compound, symmetry, system, method, formation energy [eV atom⁻¹], experimental value
KZr3AsS4, "P2/m, no. 10", -, r2SCAN+rVV10, -1.71, -
K4Nb3SbO12, "R-3m, no. 166", no spin, r2SCAN meta-GGA, -2.52, -
CsLi(N3)2, "I-42d, no. 122", -, r2SCAN+rVV10, -0.22, -
Ca2Rh2Zn, C2/c, -, r2SCAN meta-GGA, -0.46, -
CsAuCd4As2, "R-3m, no. 166", -, r2SCAN meta-GGA, -0.35, -
Cs4Te2Se3S, P21/m, -, r2SCAN+rVV10, -1.02, -
CaAuIn2, "Cmcm, no. 63", -, r2SCAN meta-GGA, -0.64, -
MnCrN2, "P4/mmm, no. 123", -, r2SCAN meta-GGA, -0.72, -
CaSc2, "I4/mmm, no. 139", -, r2SCAN meta-GGA, 0.16, -
tetragonal CsAuCl3 perovskite, -, -, r2SCAN meta-GGA, -1.27, -
LiIrSb, "F-43m, no. 216", -, DFT (PBEsol), -0.23, -
Cs2S, Pnma, -, r2SCAN+rVV10, -1.28, formation enthalpy = -360 kJ/mol (298 K)
gold(III) phosphate (AuPO4), "C2/c, no. 15", -, vdW-DF3-opt2, -1.39, -
Zn3Ga, "P6_3/mmc, no. 194", -, DFT (PBEsol), 0.05, -
NaCu2NbS4, P-42m, -, r2SCAN+rVV10, -0.86, -
SbIF2, "Cm, no. 8", -, rev-vdW-DF2, -1.62, -
barylite-1O (BaBe2Si2O7), -, -, r2SCAN meta-GGA, -3.16, -
metaboric acid (HBO2), "Cc, no. 9", -, r2SCAN+rVV10, -1.99, "HBO2 (orthorhombic, Pnma): formation enthalpy = -788.76 kJ/mol (298 K)"
B2 ScRh, Pm-3m, -, r2SCAN meta-GGA, -1.08, formation enthalpy = -189 kJ/mol
Ba2TiSnO6, "Fm-3m, no. 225", -, r2SCANh, -2.95, -
ThPdBi, P-62m, -, r2SCAN+rVV10, -0.71, -
Mg3Ti2B2O4, "R-3m, no. 166", -, r2SCAN meta-GGA, -2.41, -
InAlF4, "P4/mmm, no. 123", -, r2SCAN+rVV10, -3.19, -
LiTi3Al4, "P4/mmm, no. 123", -, DFT (PBEsol), -0.33, -